{"compound": "rhombohedral KAuBrI", "space_group": "R3m", "system": "under 1.5 GPa pressure", "method": "GLLB-SC", "mean electron mass [m_e]": 0.06}
{"compound": "trigonal Ti3ZrNb2N6", "space_group": "P3m1", "system": "under 12 GPa pressure", "method": "GGA-PBEsol", "density of states within about 0.4 eV of the Fermi level [states/eV per atom]": 0.411}
{"compound": "CsKHfF6", "space_group": "P3m1", "system": "+1.2% biaxial strain in the (0001) plane", "method": "GGA-PBEsol", "strain normal to the (0001) plane [%]": -0.952}
{"compound": "monoclinic Si2CO6", "space_group": "C2", "method": "MS2", "calculated band gap [eV]": 6.75}
{"compound": "orthorhombic Ga2AlP3", "space_group": "C222", "system": "-3% (010) biaxial strain", "method": "GGA-PBE", "lattice constant a [Å]": 5.342, "lattice constant b [Å]": 16.95, "lattice constant c [Å]": 5.336, "density [g/cm³]": 3.565, "mean distance to the nearest neighbour [Å]": 2.355, "shortest distance from Al to its first shell of neighbours [Å]": 2.353}
{"compound": "tetragonal SiS2", "space_group": "I-42d", "method": "optB88-vdW", "volume [Å³/atom]": 21.8, "experimental value": "volume 21.34 Å³/atom (diffraction)"}
{"compound": "tetragonal CaPd2P2", "space_group": "I4/mmm", "method": "r²SCAN", "remark": "without LO-TO splitting", "top optical phonon [cm-1]": 455}
{"compound": "Bi2InSbTe6", "system": "2D form", "method": "HSE", "remark": "doubtful", "ionization energy [eV]": 5.68}
{"compound": "trigonal ordered GaTe0.5Se0.5", "space_group": "P3m1", "system": "+2.4% (0001) biaxial strain", "method": "MACE-MPA-0+D3(BJ) (machine-learned potential)", "energy relative to the unstrained cell [meV/atom]": 8.076, "mean in-plane stress, positive in tension [GPa]": 1.963}
{"compound": "cubic scandium monoselenide", "space_group": "F-43m", "method": "PBE+D3(BJ)", "energy of formation [eV/atom]": -1.24}
{"compound": "cubic AuSiAs", "space_group": "F-43m", "method": "r²SCAN", "remark": "doubtful", "mean Fermi velocity [10⁵ m/s]": 5.567}
{"compound": "tetragonal YSi2TaO8", "space_group": "I-4m2", "method": "r²SCAN", "hole mass (harmonic mean over directions) [m_e]": 2.485}
{"compound": "trigonal ordered W0.5Mo0.5N", "space_group": "P3m1", "system": "+1.5% (0001) biaxial strain", "method": "DFT-LDA", "volume [Å³/atom]": 10.0}
{"compound": "monoclinic LaLuTa2O8", "space_group": "P2", "method": "GGA-PBE", "volume [Å³/atom]": 13.2}
{"compound": "hexagonal Ta2TiN3", "space_group": "P-6m2", "system": "under 4 GPa pressure", "method": "DFT-LDA", "remark": "doubtful: the average over energy may be far from the value at the Fermi level itself, and can even change the other way", "density of states within about 0.2 eV of the Fermi level [states/eV per atom]": 0.409}
{"compound": "orthorhombic Hf2ZrTiO8", "space_group": "C222", "method": "AM05", "remark": "doubtful: it includes the strain energy of another functional's geometry", "energy of formation [eV/atom]": -3.31}
{"compound": "orthorhombic Ag2Tl2AsCl", "space_group": "Pmn2_1", "system": "uniaxially strained by +2% along [001], zero transverse strain", "method": "PET-MAD-S 1.6 (machine-learned potential)", "energy relative to the unstrained cell [meV/atom]": 1.476, "uniaxial stress, positive in tension [GPa]": 0.835}
{"compound": "monoclinic Hf2GeSiO8", "space_group": "C2", "method": "MACE-MPA-0 (machine-learned potential)", "energy of formation [eV/atom]": -2.91}
{"compound": "Ni2Cu5", "space_group": "R-3m", "system": "-1.2% biaxial strain in the (0001) plane", "method": "SevenNet-0 (machine-learned potential)", "energy relative to the unstrained cell [meV/atom]": 2.638, "mean in-plane stress, positive in tension [GPa]": -3.251}
{"compound": "hexagonal KPb2PCl2", "space_group": "P-6m2", "method": "PBE+D3(BJ)", "lowest optical phonon at the zone centre (negative if imaginary) [cm⁻¹]": 42.17}
{"compound": "CaZnSeTe", "space_group": "R3m", "method": "GGA-PBE", "calculated smallest direct gap [eV]": 1.345}
{"compound": "La2AuO4", "space_group": "I4/mmm", "method": "SCAN", "calculated band gap [eV]": 0.00}
{"compound": "trigonal In2Ga2SSe3", "space_group": "P3m1", "method": "PET-MAD-S 1.6+D3(BJ) (machine-learned potential)", "bulk modulus [GPa]": 33}
{"compound": "tetragonal tantalum tetratelluride", "space_group": "P4/mcc", "method": "PET-OMAD-S (machine-learned potential)", "shear modulus (Hill average) [GPa]": 21.98, "Young's modulus (Hill average) [GPa]": 54.23, "elastic constant C11 [GPa]": 80.93, "elastic constant C12 [GPa]": 10.31, "elastic constant C13 [GPa]": 9.68, "elastic constant C33 [GPa]": 84.22}
{"compound": "trigonal ordered Mg0.5Zn0.5O", "space_group": "P3m1", "system": "uniaxial strain ε = +1.6% along [0001]", "method": "GGA-PBE", "mean transverse strain [%]": -0.469}
{"compound": "trigonal ordered MoS1.5Se0.5", "space_group": "P3m1", "method": "rVV10", "mean electron mass [m_e]": 0.68}
{"compound": "trigonal Sn2S2SeTe", "space_group": "P3m1", "system": "+1% (0001) biaxial strain", "method": "PBE+D3(BJ)", "volume [Å³/atom]": 25.3}
{"compound": "tetragonal PbSrTi2O6", "space_group": "P4mm", "method": "SevenNet-0 (machine-learned potential)", "energy of formation [eV/atom]": -2.76}
{"compound": "monoclinic Y3Ga2Al3N8", "space_group": "Pm", "system": "at the lattice parameters of In3Ga2Al3N8", "method": "r²SCAN", "remark": "doubtful", "hole mass (harmonic mean over directions) [m_e]": 2.955}
{"compound": "trigonal Ga3PAs2", "space_group": "P3m1", "system": "under +0.75% shear between [0001] and [1-100]", "method": "HSE06@PBE", "calculated smallest direct gap [eV]": 1.278}
{"compound": "L12 PtNi3", "space_group": "Pm-3m", "method": "r²SCAN", "net moment [μB/atom]": 0.70, "experimental value": "saturation moment per atom 0.415 μB (Cu3Au type, 0 K, ordered state)"}
{"compound": "TiNbN2", "space_group": "P4/mmm", "system": "+1.6% uniaxial strain along [001], other dimensions held", "method": "MACE-MPA-0 (machine-learned potential)", "energy relative to the unstrained cell [meV/atom]": 4.362, "uniaxial stress, positive in tension [GPa]": 8.157}